{"compound": "BiScS2", "space_group": "R-3m, #166", "method": "r2SCAN+rVV10", "density [g/cm³]": 5.42, "energy above competing phases [meV/atom]": 49, "cohesive energy [eV/atom]": 4.66, "states at Fermi level [per eV per atom]": 0.14}
{"compound": "RbLiO", "space_group": "Pnma", "method": "optB86b-vdW", "highest vibration at Γ, without the longitudinal shift [cm⁻¹]": 677}
{"compound": "GaCr(BO3)2", "space_group": "R-3, #148", "method": "r2SCAN+U", "magnetic moment [μB per atom]": 0.30}
{"compound": "Al2TeSe4", "space_group": "I4/m, #87", "method": "HSE06", "formation energy [eV per atom]": -0.71}
{"compound": "NiAs-type VP", "method": "r2SCAN", "volume [Å³ per atom]": 14.0, "experimental value": "volume = 13.62 Å³/atom (diffraction)"}
{"compound": "LiGe3SbTe5", "space_group": "R3m", "system": "(11-20) surface", "method": "r2SCAN", "surface energy [J/m²]": 0.33}
{"compound": "Zr2Co2Zn", "space_group": "Immm, #71", "method": "r2SCAN", "theoretical band gap [eV]": 0.00}
{"compound": "Sr2ZnGe2OS6", "space_group": "P-421m", "method": "a photodiode's simulation (drift-diffusion, with HSE06's gap and AMSET on r2SCAN's bands)", "remark": "for evenly absorbed light, since the calculation absorbs none", "photodiode bandwidth [GHz]": 0.50, "saturation current density [A/cm²]": 95.2}
{"compound": "LaIrIn2", "space_group": "Pbcm, #57", "system": "(010)-oriented surface", "method": "r2SCAN", "surface energy [J/m²]": 0.92}
{"compound": "corundum-type V2O3", "space_group": "R-3c", "system": "(01-12) surface", "method": "r2SCAN", "surface energy [J/m²]": 1.38}
{"compound": "InSbTe3", "space_group": "Cmc21, #36", "method": "r2SCAN+rVV10", "volume [Å³ per atom]": 35.2}
{"compound": "KLi3TiO4", "space_group": "P-1, #2", "method": "HSE06", "theoretical least direct gap [eV]": 6.52}
{"compound": "YAuSi", "space_group": "P63/mmc, #194", "method": "r2SCAN, with independent particles", "film's extinction coefficient k at 248 nm": 2.16, "film's refractive index n at 248 nm": 2.29}
{"compound": "Zr8O3N2", "space_group": "R-3m, #166", "method": "r2SCAN", "shear modulus [GPa]": 56, "Young's modulus [GPa]": 154}
{"compound": "MnP-type PtGe", "method": "r2SCAN+rVV10", "volume [Å³ per atom]": 16.2, "experimental value": "volume = 16.14 Å³/atom (diffraction)"}
{"compound": "Zr2Pd3P3", "space_group": "Pnma, #62", "system": "(001)-oriented surface", "method": "r2SCAN", "work function [eV]": 4.51}